Calculated properties

DFT (PBE) run on Ta2MoReSe2 (P4mm) finished: formation energy = -0.3 eV per atom
DFT (PBE) run on TbMg6 (R-3m) finished: formation energy = 0.0 eV per atom
DFT (PBE) run on K₃CuO₂ (P4₂/mnm, #136) finished: formation energy = -1.1 eV per atom
r²SCAN+U run on Cs₂CrVF₆ (I4/mmm, #139) finished: formation energy = -2.9 eV per atom
DFT (PBE) run on K₂LiBO₃ (C2, #5) finished: formation energy = -2.0 eV per atom
r²SCAN+rVV10 run on LiAgB2O4 (P-1) finished: formation energy = -2.1 eV per atom
r²SCAN+rVV10 run on kieserite-type CoSO₄·H₂O finished: formation energy = -1.4 eV per atom; vs experiment: formation enthalpy -1199 kJ/mol for CoH2SO5 (298.15 K, compiled experimental value)
hybrid DFT (HSE06) run on Na₅Ni₃F₁₈ (C2, #5) finished: formation energy = -2.1 eV per atom
DFT (r2SCAN) run on LiB₃F₁₀ (P1, #1) finished: formation energy = -3.1 eV per atom
r²SCANh run on CuTiO₃ (copper titanate) (Cc, #9) finished: formation energy = -2.3 eV per atom
hybrid DFT (HSE06) run on Ba₃MnPdO₅ (C2/c, #15) finished: formation energy = -2.1 eV per atom
r²SCAN+D4 run on Sb2O3 (R3m) finished: formation energy = -1.3 eV per atom; vs experiment: Sb2O3 (phase not stated): formation enthalpy -699.61 kJ/mol, or -1.4502 eV/atom (298 K)
hybrid DFT (HSE06) run on Sr₂MnTeO₆ (Fm-3m, #225) finished: formation energy = -2.2 eV per atom
r²SCAN+rVV10 run on (H₃O)H₃PO₄(H₂PO₄) (P1, #1), no spin finished: formation energy = -1.5 eV per atom
HSEsol run on K10Pt5Cl24 (P4/mmm) finished: formation energy = -1.4 eV per atom
DFT (r2SCAN) run on LaNi₃N (Pm-3m, #221) finished: formation energy = -0.1 eV per atom
r²SCANh run on MgBe₂H₆ (Cm, #8) finished: formation energy = -0.1 eV per atom
DFT (r2SCAN) run on V₃SiN (Cmcm, #63) finished: formation energy = -0.9 eV per atom
DFT (r2SCAN) run on Sr₂Fe₃O₃S₂ (Pbam, #55) finished: formation energy = -1.8 eV per atom
DFT (PBE) run on Cu₂Nb₃S₆ (Cm, #8) finished: formation energy = -0.9 eV per atom
r²SCAN+rVV10 run on KMn₄AsSe₃ (I4mm, #107) finished: formation energy = -0.8 eV per atom
DFT (r2SCAN) run on K3Cu8S6 (C2/m) finished: formation energy = -0.6 eV per atom
hybrid DFT (HSE06) run on Cs₂SnBi₂ (Ibam, #72) finished: formation energy = -0.4 eV per atom
DFT (r2SCAN) run on BaCuO₂ (barium cuprate) (Pnma, #62) finished: formation energy = -1.8 eV per atom